| formula | space group | case | method | remark | result | experimental value |
|---|---|---|---|---|---|---|
| trigonal AuSbAs | #156 | - | mBEEF | - | average volume per atom 21 A^3/atom | - |
| rhombohedral InPbSb$_2$ | #166 | - | PBEsol | - | ΔE$_f$ 0.0 eV/atom | - |
| rhombohedral Sr$_3$VPO$_8$ | #160 | - | PBE0 | - | average volume per atom 13 A^3/atom | - |
| rock-salt CaO | Fm-3m | -3% uniaxial strain along [110] | LDA | - | strain energy E$_s$ 8.210 meV/atom; σ (uniaxial, tension positive) -6.650 GPa | - |
| TiAl3-type NbGa$_3$ | - | uniaxially strained by -0.8% along [001] | r2SCAN | - | average volume per atom 16 A^3/atom | unstrained NbGa3 (I4/mmm): volume = 15.69 Å³/atom (diffraction) |
| In4NAs3 | R3m | -0.8% biaxial strain in the (0001) plane | HSE06 | - | computed bandgap 0.0 eV | - |
| InGaB2N4 | R3m | - | PBEsol | doubtful | low-frequency dielectric constant 16 | - |
| trigonal Ba$_3$HfSnPbO$_9$ | #156 | cell parameters taken from Ba$_3$HfTiSnO$_9$ | r2SCAN | - | mean nearest-neighbour distance 2.199 angstrom; average distance from the Pb site to its 6 nearest neighbors 2.099 angstrom | - |
| tetragonal LaO$_2$ | #139 | cell parameters taken from LaN$_2$ | r2SCAN | - | average DOS within approximately ±0.2 eV of the Fermi level 0.250 states/eV per atom; Fermi-surface average of v$_F$ 8.070 10⁵ m/s; free-carrier plasma energy averaged over all directions 5.510 eV; in-plane Drude plasma frequency 0.735 eV; free-carrier plasma energy in the c direction 9.487 eV; direction-averaged ρλ 13.45 10⁻¹⁶ Ω m² | - |
| tetragonal CaAu$_2$AlS$_4$ | #121 | - | SevenNet-0 (machine-learned potential) | - | average volume per atom 21 A^3/atom | - |
| cotunnite-type lead bromide | - | pressure: 4 GPa | r2SCAN | - | bulk modulus 47 GPa | - |
| tetragonal FeNiCu$_2$ | #119 | - | r2SCAN | - | average volume per atom 11 A^3/atom | - |
| orthorhombic Mo$_3$AlGa$_2$Sb$_3$ | #42 | -1.6% (100) biaxial strain | HISS | - | average DOS within approximately ±0.2 eV of the Fermi level 0.044 states/eV per atom; strain energy E$_s$ 11.96 meV/atom; average of the two in-plane principal stresses (tension taken as positive) -7.457 GPa | - |
| monoclinic Cs$_3$RbCu$_2$P$_2$ | #6 | - | PBEsol+U | - | average volume per atom 31 A^3/atom | - |
| FeVO4 | F222 | - | r2SCAN | - | average volume per atom 11 A^3/atom | FeVO4 (Cmcm): volume = 11.86 Å³/atom (diffraction) |
| KTlI2 | R3m | +1.5% uniaxial strain along [11-20] | HSE06 | without LO-TO splitting | maximum zone-center phonon frequency (no LO-TO splitting) 102 cm^-1 | - |